Calculated properties

| Formula | Symmetry | System | Functional | Remark | Result | experiment |
|---|---|---|---|---|---|---|
| MgCoO2 | P4/mmm | - | LDA | doubtful: it includes the strain energy of another functional's geometry | formation energy -1.8 eV per atom | - |
| FeNi2 | I4/mmm | - | SevenNet-l3i5 (machine-learned potential) | - | elastic constant C44 115.6 GPa | - |
| LuCo4B | P6/mmm | - | PBEsol | - | formation energy -0.3 eV per atom | - |
| half-Heusler LiZnAs | - | - | PBEsol | - | shear modulus (Hill average) 44.00 GPa; Young's modulus (Hill average) 106.2 GPa; elastic constant C11 110.0 GPa; elastic constant C12 35.59 GPa; elastic constant C44 49.19 GPa | - |
| FeMnSSe | R3m | (10-10) plane strained biaxially by -1.2% | PBEsol | - | lattice constant a 3.504 Å; lattice constant c 16.22 Å; density 6.486 g/cm³; mean distance to the nearest neighbour 2.327 Å; shortest distance from Mn to its first shell of neighbours 2.381 Å; longest distance from Mn to its first shell of neighbours 2.595 Å | - |
| VS2 | - | free-standing 2D crystal | PW91 | - | work function 5.5 eV | - |
| Pt2Pd2GeSi3 | Pm | - | PET-OMAD-S (machine-learned potential) | - | lowest optical phonon at the zone centre (negative if imaginary) 59.81 cm⁻¹ | - |
| rocksalt CdTe | Fm-3m | - | PBEsol | - | volume 27 Å³ per atom | CdTe (F-43m): volume 34.01 Å³/atom (diffraction) |
| RhMg | Pm-3m | on the lattice of RhAl | PBE | - | mean distance to the nearest neighbour 2.599 Å; mean distance from the Mg site to its 8 nearest neighbours 2.599 Å | - |
| Al2O3 | R3m | - | PBEsol | - | energy relative to the C2/m structure 70.01 meV/atom | - |
| PtInSn | F-43m | [001] axis strained uniaxially by +2.4% | PBEsol | - | density of states within about 0.2 eV of the Fermi level 0.318 states/eV per atom; mean Fermi velocity 10.31 10⁵ m/s; energy relative to the unstrained cell 3.648 meV/atom; uniaxial stress, positive in tension 2.213 GPa | - |
| SnSi7C8 | R3m | - | GFN1-xTB (tight binding) | - | electron effective mass 0.73 electron masses | - |
| LaScAl2O6 | I-42m | - | PBEsol | - | hole mass (harmonic mean over directions) 1.035 m_e | - |
| Sr2MnFeO6 | P4/mmm | -1.6% biaxial strain in the (100) plane | MACE-MPA-0 (machine-learned potential) | - | energy relative to the unstrained cell 5.357 meV/atom; mean in-plane stress, positive in tension -4.599 GPa | - |
| Ti4CoNi3Si4 | Pm | (001) plane strained biaxially by -2% | LDA | - | density of states within about 0.4 eV of the Fermi level 0.564 states/eV per atom; energy relative to the unstrained cell 10.76 meV/atom; mean in-plane stress, positive in tension -7.335 GPa | - |
| AgIn | Pm-3m | - | PBEsol+D3(BJ) | doubtful | mean Fermi velocity 11.76 10⁵ m/s | - |
| PbSn3O4 | - | free-standing 2D crystal | PBEsol | - | lattice constant a 4.067 Å; lattice constant b 7.149 Å; mean distance to the nearest neighbour 2.196 Å; height between the outermost atoms 2.408 Å | - |
| SrSc2TiO6 | R32 | - | r²SCAN | doubtful | hole mass (harmonic mean over directions) 1.654 m_e | - |
| CdIn2GeO6 | P-6m2 | 16 GPa | PBE | - | calculated band gap 0.0 eV | - |
| Cs2TiCl6 | Fm-3m | - | WC | doubtful | hole mass (harmonic mean over directions) 1.876 m_e | - |
| BaSrTi2O6 | R3m | (0001) plane strained biaxially by -1.6% | PBE | - | lattice constant a 5.574 Å; lattice constant c 14.05 Å; density 5.491 g/cm³; mean distance to the nearest neighbour 2.057 Å; shortest distance from Ti to its first shell of neighbours 1.886 Å; longest distance from Ti to its first shell of neighbours 1.888 Å | - |
| Ti8CN7 | Cmmm | +3% biaxial strain in the (001) plane, other dimensions held | r²SCAN | - | density of states within about 0.4 eV of the Fermi level 0.421 states/eV per atom; energy relative to the unstrained cell 34.89 meV/atom; mean in-plane stress, positive in tension 18.25 GPa | - |
| Mg3ZnO4 | R3m | (0001) plane strained biaxially by -1% | PBE | - | lattice constant a 2.977 Å; lattice constant c 60.45 Å; density 4.344 g/cm³; mean distance to the nearest neighbour 2.120 Å; shortest distance from Zn to its first shell of neighbours 2.144 Å; longest distance from Zn to its first shell of neighbours 2.154 Å | - |
| NbTi3O8 | C2/m | [100] axis strained uniaxially by +1.2% | PBE | - | volume 11 Å³ per atom | - |